Computed values

## VNbO4 (Imm2)
PBEsol results
largest spin moment on one atom: 1.540 μB

## AgBiSe2 (silver bismuth selenide) (I41/amd)
PBEsol results
energy of formation: -0.2 eV per atom
measured: AgBiSe2 (P-3m1): formation enthalpy = -94.1 kJ/mol, or -0.244 eV/atom (298 K, EMF)

## Mn3S4 (Fd-3m)
PBE results
density of states within about 0.4 eV of the Fermi level: 0.628 states/eV per atom
spin polarisation near the Fermi level: 52.44 %
largest spin moment on one atom: 3.637 μB

## YSc2InN4 (yttrium scandium indium nitride) (R-3m), [0001] axis strained uniaxially by -1.2%
PBEsol results
mean electron mass: 0.38 electron masses

## ScGaAl4N6 (scandium gallium aluminum nitride) (Cm)
PBE results
mean distance from the Sc site to its 4 nearest neighbours: 2.071 Å

## Co4HfZrSi4 (C2/m), -2.4% biaxial strain in the (001) plane
PET-OMat-S (machine-learned potential) results
volume: 13 Å³ per atom

## rutile SnO2 (P42/mnm), -2% uniaxial strain along [001]
PBEsol results
mean transverse strain: 0.749 %

## W3MoS6Te2 (Pm), under biaxial strain of -0.75% in the (001) plane
PBE+D3(BJ) results
mean electron mass: 0.58 electron masses

## orthorhombic MgGeN2 (Pna21), -0.75% biaxial strain in the (001) plane
PBE results
longest distance from Ge to its first shell of neighbours: 1.886 Å
strain normal to the (001) plane: 0.444 %

## tetragonal PbTiO3, under biaxial strain of +1.5% in the (100) plane
PBEsol results
calculated smallest direct gap: 2.322 eV

## BiNbO4 (bismuth niobium oxide) (Cmmm)
MACE-MPA-0 (machine-learned potential) results
energy of formation: -2.1 eV per atom

## AgLiO (silver lithium oxide) (P4/mmm)
SevenNet-0 (machine-learned potential) results
bulk modulus: 76 GPa

## L12 PdFe3
WC results
net moment: 2.1 μB per atom

## Ni-Cu-Al compound NiCuAl (I4mm), under biaxial strain of +2% in the (100) plane
PBE results
density of states within about 0.2 eV of the Fermi level: 0.472 states/eV per atom
mean Fermi velocity: 6.040 10⁵ m/s
energy relative to the unstrained cell: 1.751 meV/atom
mean in-plane stress, positive in tension: 1.503 GPa

## Ca3H2I4 (I4/mmm)
r2SCAN results
volume: 39 Å³ per atom

## NiCuAl2 (P4/mmm)
PBEsol results
elastic constant C13: 133.4 GPa
elastic constant C33: 182.8 GPa
elastic constant C44: 118.0 GPa
Poisson's ratio (Hill average): 0.304
longitudinal speed of sound in a polycrystal: 6.402 km/s
transverse speed of sound in a polycrystal: 3.399 km/s

## GeSc2SeTe3 (Imm2), under biaxial strain of +4.5% in the (100) plane
HSE06 results
calculated smallest direct gap: 1.366 eV

## FeSO4F (C2/c)
PBE+U results
largest spin moment on one atom: 4.380 μB
measured: ordered moment = 4.32 μB (for Fe, at 2 K, by neutron diffraction)

## ordered PtSi0.25Ge0.75 (Pm), under biaxial strain of +3% in the (001) plane
optB88-vdW results
volume: 17 Å³ per atom

## Ba2CuTe3 (barium copper telluride) (P-6), at 8 GPa
PBE results
remark: doubtful
density of states at the Fermi level: 0.225 states/eV per atom

## Li2LuInO4 (I-4m2)
PBEsol results
density: 6.796 g/cm³
lattice constant a: 4.352 Å

## VMo3P4 (vanadium molybdenum phosphide) (Pmm2), [001] axis strained uniaxially by +2%
PET-MAD-S 1.6 (machine-learned potential) results
volume: 14 Å³ per atom

## Hf2GeSiTe2 (P-4m2), under biaxial strain of +1% in the (001) plane
PBEsol results
remark: doubtful
density of states within about 0.2 eV of the Fermi level: 0.120 states/eV per atom
energy relative to the unstrained cell: 1.839 meV/atom
mean in-plane stress, positive in tension: 0.667 GPa

## PbSnAsBi (R3m)
PET-MAD-S 1.6 (machine-learned potential) results
volume: 37 Å³ per atom